Calculated properties

## rhombohedral Zn8S3Se5 (space group R3m, rhombohedral)
HSEsol results
atomic volume: 21 Å³/atom

## Al2PSb (space group C2/m)
GGA-PBEsol results
atomic volume: 19 Å³/atom

## LaSc2NC2 (space group P-3m1)
MACE-MPA-0 (machine-learned potential) results
atomic volume: 14 Å³/atom

## tetragonal Ni2YMg2 (space group I4/mmm, tetragonal)
LDA results
E_form: -0.2 eV per atom

## cubic Ni2TiSi (space group Fm-3m, cubic)
r²SCAN results
E_form: -0.6 eV per atom

## tetragonal InNb3 (space group P4/mmm, tetragonal)
MACE-MPA-0 (machine-learned potential) results
atomic volume: 19 Å³/atom
observed: InNb3 (Pm-3n): volume = 18.64 Å³/atom (diffraction)

## Mn4S3Se (space group Cm), on the lattice of Cd4S3Se
LDA results
maximum spin magnetic moment on a single atom: 4.372 Bohr magnetons

## Sn2GePb5 (space group Pm)
PET-OMat-S (machine-learned potential) results
remark: without LO-TO splitting
highest optical phonon frequency at Γ: 160 cm-1